Calculated properties

Crystal & Space group & System & Method & Remark & Result & experiment \\
\hline
monoclinic Y$_{2}$SnTe$_{4}$ & #12 & - & DFT (r2SCAN) & - & frequency of the lowest Γ-point optical mode (negative values denote imaginary frequencies) 45.71 1/cm & - \\
orthorhombic SrPbTi$_{2}$O$_{6}$ & #25 & - & N12 & - & cell volume per atom 12.2 Å3/atom & - \\
La2Ni2AsP & P-6m2 & - & hybrid DFT (HSE06) & - & formation energy from the elements -1.28 eV atom⁻¹ & - \\
chalcostibite CuSbS$_{2}$ & #62 & ε_[100] = +2.4%, uniaxial & MS-PBEl & - & calculated minimum direct energy gap 0.919 eV & unstrained CuSbS2 (Pnma): smallest direct gap 1.6 eV (300 K, optical absorption) \\
SrSi2 & Pnma & - & DFT (PBEsol) & - & polycrystalline transverse sound velocity 2.759 km/s; θ$_{D}$ from the mean sound velocity 313.4 K & SrSi2 (P4332): Debye temperature 380 K (polycrystal, from elastic constants, quoted from Hashimoto et al.) \\
rhombohedral RuCuBi$_{2}$O$_{6}$ & #146 & external pressure of 6 GPa & PBEsol+DMFT & not the ground state & calculated band gap 0.00 eV & - \\
orthorhombic GaO & #44 & ε_[010] = +1%, uniaxial & hybrid DFT (HSE06) & - & calculated band gap 2.80 eV & - \\
tetragonal K$_{2}$SrSnS$_{4}$ & #121 & under biaxial strain of -4.5% in the (001) plane, other dimensions fixed & DFT (PBEsol) & - & ε$_{s}$ 9.5 & - \\
monoclinic Sr$_{2}$Ag$_{4}$AlPbGe$_{2}$ & #5 & - & r2SCAN+rVV10 & - & formation energy from the elements -0.32 eV atom⁻¹ & - \\
monoclinic Sn$_{3}$Si$_{2}$Ge & #8 & - & hybrid DFT (HSE06) & - & mixing enthalpy with respect to Imm2 SnGe and Imm2 SnSi 11.83 meV/atom & - \\
monoclinic Au$_{2}$PdCuIn$_{2}$ & #5 & - & DFT (PBEsol) & - & cell volume per atom 17.4 Å3/atom & - \\
monoclinic AuGeTe$_{4}$ & #12 & (010)-plane biaxial strain: +2.4% & DFT (PBEsol) & - & cell volume per atom 26.5 Å3/atom & - \\
Sr2ZrTiO6 & C2/m & - & DFT (PBEsol) & doubtful & reciprocal of the direction-averaged inverse hole effective mass 1.981 m0 & - \\
tetragonal Ag$_{5}$Cu$_{3}$ & #123 & ε_[110] = -1.5%, uniaxial & DFT (LDA) & - & electronic density of states near the Fermi level (within about 0.2 eV) 0.271 states/eV per atom & - \\
tetragonal InAl$_{2}$PAs$_{2}$ & #119 & ε_[110] = -2%, uniaxial & DFT (r2SCAN) & without LO-TO splitting & highest Γ-point phonon frequency 410 1/cm & - \\
cubic CsRbZnSe & #216 & - & PBEsol+D3(BJ) & - & electron effective mass m* 0.29 m0 & - \\
tetragonal KGaSnS$_{4}$ & #82 & (001)-plane biaxial strain: -0.75% & DFT (PBEsol) & - & ε$_{s}$ 8.0 & - \\
rhombohedral CaZn$_{3}$SeTe$_{3}$ & #160 & (0001)-plane biaxial strain: +0.8% & PBEsol+D3(BJ) & - & calculated minimum direct energy gap 1.194 eV & - \\
tetragonal MgYPd$_{2}$ & #123 & - & DFT (r2SCAN) & - & lattice parameter a 3.403 Å; c lattice constant 6.467 Å; D$_{calc}$ 7.230 g/cm³; mean NN distance 2.858 Å & - \\
rhombohedral Tl$_{2}$FBr & #166 & - & DFT (r2SCAN) & - & electron effective mass m* 0.30 m0 & - \\
rhombohedral ordered AlTe$_{0.5}$S$_{0.5}$ & #160 & - & DFT (LDA) & - & calculated band gap 0.00 eV & - \\
rhombohedral CaLa$_{2}$SnO$_{6}$ & #146 & keeping the PbLa$_{2}$SnO$_{6}$ lattice & hybrid DFT (HSE06) & - & calculated band gap 4.78 eV & - \\
tetragonal Rb$_{2}$MgSiSe$_{4}$ & #121 & - & MACE-MPA-0 (machine-learned potential) & - & cell volume per atom 30.2 Å3/atom & - \\
monoclinic ordered Sn$_{0.125}$Ge$_{0.125}$Si$_{0.75}$ & #8 & - & GFN1-xTB (tight binding) & - & highest Gamma-point phonon wavenumber of the calculated cell 472.2 1/cm; mixing enthalpy with respect to C2/m SnSi$_{3}$ and C2/m GeSi$_{3}$ -35.36 meV/atom & - \\
tetragonal AgCuZnPbSe$_{4}$ & #82 & - & PET-OMat-S (machine-learned potential) & - & cell volume per atom 26.3 Å3/atom & - \\
post-perovskite MgGeO$_{3}$ & #63 & (010)-plane biaxial strain: +2% & rigid-ion Morse (force field) & - & cell volume per atom 9.7 Å3/atom & unstrained MgGeO3 (C2/c): volume 10.88 Å³/atom (293 K, diffraction) \\
SrTiPt2Ga & I-4m2 & -1.5% biaxial strain in the (001) plane & PET-OMAD-S (machine-learned potential) & - & strain energy per atom 3.195 meV/atom; half-trace of the in-plane stress tensor (compression negative) -1.754 GPa & - \\
monoclinic ordered Na$_{0.5}$Li$_{1.5}$BeS$_{2}$ & #8 & external pressure of 8 GPa & DFT (PBEsol) & without LO-TO splitting & highest Γ-point phonon frequency 666 1/cm & - \\
hexagonal RbIBr$_{2}$ & #194 & - & DFT (PBEsol) & - & reciprocal of the direction-averaged inverse hole effective mass 1.902 m0; C11 8.85 GPa; C12 5.80 GPa; C13 7.05 GPa; C33 14.27 GPa & - \\
As1 Li2 Rb1 & No. 166 & - & DFT (r2SCAN) & - & cell volume per atom 25.4 Å3/atom & - \\
AgCuCdGeSeS3 & P1 & - & hybrid DFT (HSE06) & - & calculated band gap 1.35 eV & - \\
CrB-type YGe & - & - & r2SCAN+D3(BJ)+SOC & - & electronic density of states near the Fermi level (within about 0.2 eV) 0.449 states/eV per atom; Fermi velocity averaged over the Fermi surface 5.018 10⁵ m/s & - \\